Calculated properties

Formula; Space group; System; Functional; Remark; Result; expt.
scandium indium aluminum oxide ScInAl2O6; R3, #146; -4.5% uniaxial strain along [0001]; revTPSS; -; electron effective mass 0.38 m_e; -
GdCuGa2 intermetallic; Cmmm, #65; -; PET-OMat-S (machine-learned potential); -; B_0 77 GPa; -
rock-salt LiBr; -; -; PBE+D3(BJ); -; average volume per atom 20 Å^3/atom; volume = 20.81 Å³/atom (diffraction)
Mo3ReS4Se4; P3m1, #156; +2% biaxial strain in the (0001) plane; LDA; doubtful; density of states within about 0.4 eV of the Fermi energy 0.295 states/eV per atom; -
monoclinic Nb6C5; C2/m; +4.5% biaxial strain in the (010) plane; GGA-PBE; -; density of states within about 0.4 eV of the Fermi energy 0.355 states/eV per atom; -
LiInS2; P3m1; -; PET-MAD-S 1.6 (machine-learned potential); -; "Hill-averaged shear modulus G_H 15.55 GPa; isotropic Young's modulus in the Voigt–Reuss–Hill (VRH) scheme 40.94 GPa; C11 70.93 GPa; C12 35.35 GPa; C13 19.49 GPa; C33 53.12 GPa"; -
gray antimony (Sb); -; +1% uniaxial strain along [11-20], other dimensions held; GGA-PBEsol; -; "strain-induced change in total energy 0.571 meV/atom; uniaxial stress (+ tensile, − compressive) 0.968 GPa"; -
indium gallium arsenide InGa2As3; I-4m2, #119; +1.2% biaxial strain in the (001) plane; GGA-PBEsol; without LO-TO splitting; highest optical phonon frequency at Γ 245 cm-1; -